At the DFT (PBEsol) level, Ni2HgGa (P42/mmc) shows an average volume per atom of 13.5 Å³/atom.
According to DFT (PBEsol), Ba2CoAgN (P4/mmm) has an average volume per atom of 22.8 Å³/atom.
According to CHGNet 0.3.0 (machine-learned potential), orthorhombic tungsten phosphide has an average volume per atom of 14.7 Å³/atom. As measured, WP (Pnma) has a volume of 14.39 Å³/atom (diffraction).
At the DFT-LDA level, C4O2Se4 (P21/c) (P = 6 GPa) shows an average volume per atom of 14.2 Å³/atom.
At the DFT (PBEsol) level, Sc2Co3Si (P63/mmc) shows an average volume per atom of 13.1 Å³/atom. In experiments on Sc2Co3Si (P63/mmc), the volume is 13.96 Å³/atom (diffraction).
At the r²SCAN+rVV10 level, MoReS4 (P-6m2) (at 0.5 GPa) shows an average volume per atom of 17.9 Å³/atom.
According to DFT (PBEsol), zinc silicate phase II (P = 2.5 GPa) has an average volume per atom of 11.2 Å³/atom. Experimentally, Zn2SiO4 (R-3) at ambient pressure has a volume of 12.52 Å³/atom (diffraction).
At the PET-OMat-S (machine-learned potential) level, LuMnOTe2 (C2/m) shows an average volume per atom of 21.8 Å³/atom.
According to r2SCAN meta-GGA, strontium orthogermanate (Fddd) (uniaxial [100] strain of +0.8%) has an average volume per atom of 16.2 Å³/atom.
According to MACE-MPA-0 (machine-learned potential), CdSc2CSn (P4/mmm) has an average volume per atom of 18.5 Å³/atom.
At the r2SCAN meta-GGA level, strontium metatantalate (P4/mmm) (+1% equibiaxial strain in (001)) shows an average volume per atom of 14.0 Å³/atom. Experimentally, unstrained SrTa2O6 (Pnma) has a volume of 13.12 Å³/atom (diffraction).
At the r2SCAN meta-GGA level, In8Al2As8BiSb (Pm) shows an average volume per atom of 29.0 Å³/atom.
At the SevenNet-l3i5 (machine-learned potential) level, Nb5Ag (Cmmm) shows an average volume per atom of 18.2 Å³/atom.
At the DFT (PBEsol) level, Ti6CoPt (I4/mmm) shows an average volume per atom of 15.2 Å³/atom.
At the DFT (PBEsol) level, GaAlBi2 (Aem2) shows an average volume per atom of 31.9 Å³/atom.
At the DFT (PBEsol) level, Ti2V3Fe (R-3m) shows an average volume per atom of 13.7 Å³/atom.
At the r2SCAN meta-GGA level, Nb2Os3Sn2 (R3m) (uniaxial [0001] strain of -2%) shows an average volume per atom of 17.7 Å³/atom.
According to DFT (PBEsol), SiSn (P3m1) has an average volume per atom of 26.9 Å³/atom.
According to vdW-DF-C09, Sc2RuPd (Fm-3m) has an average volume per atom of 16.5 Å³/atom.
According to SevenNet-0 (machine-learned potential), copper cadmium germanium sulfide (Pmn21) (P = 12 GPa) has an average volume per atom of 17.8 Å³/atom. In experiments on Cu2CdGeS4 (Pmn21) at ambient pressure, the volume is 19.85 Å³/atom (diffraction).
At the SG4 level, LaSc2Si4 (Immm) (-1.5% equibiaxial strain in (001)) shows an average volume per atom of 18.6 Å³/atom.
At the PET-OMat-S (machine-learned potential) level, Sr2Pt6Sn (C2/m) shows an average volume per atom of 20.5 Å³/atom.
According to r2SCAN meta-GGA, Hf3ZrNi4Ga2Sb2 (C2) (uniaxial [001] strain of +2.4%) has an average volume per atom of 17.9 Å³/atom.
According to HSE06+D3, AlGaS2 (Cm) has an average volume per atom of 22.1 Å³/atom.
According to DFT-LDA, rock-salt yttrium nitride (uniaxial [001] strain of +2%) has an average volume per atom of 14.2 Å³/atom. Experiment gives unstrained YN (Fm-3m) a volume of 14.65 Å³/atom (diffraction).
According to r2SCAN meta-GGA, Ti4WCo (Cmmm) has an average volume per atom of 15.3 Å³/atom.
At the r2SCAN meta-GGA level, NaLi3O4 (P-1) (ordering with P-1 symmetry, 44% of pairs unlike) (remark: doubtful: the cells may differ in a second way, such as a distortion that only some of them made, so their differences needn't come from the stated change) shows an average volume per atom of 9.9 Å³/atom.
At the DFT (PBEsol) level, IrNi6Au (P4/mmm) shows an average volume per atom of 11.7 Å³/atom.
According to PET-OMat-S (machine-learned potential), GdCuSTe (R-3m) has an average volume per atom of 24.2 Å³/atom.
At the HSE06 hybrid DFT level, NiAu2InBi (P3m1) shows an average volume per atom of 22.7 Å³/atom.
At the optB88-vdW level, C2F6Hg2O6Se2 (P-1) (P = 1.5 GPa) shows an average volume per atom of 14.4 Å³/atom.
According to r2SCAN meta-GGA, aluminum titanate (Pnnm) has an average volume per atom of 11.7 Å³/atom.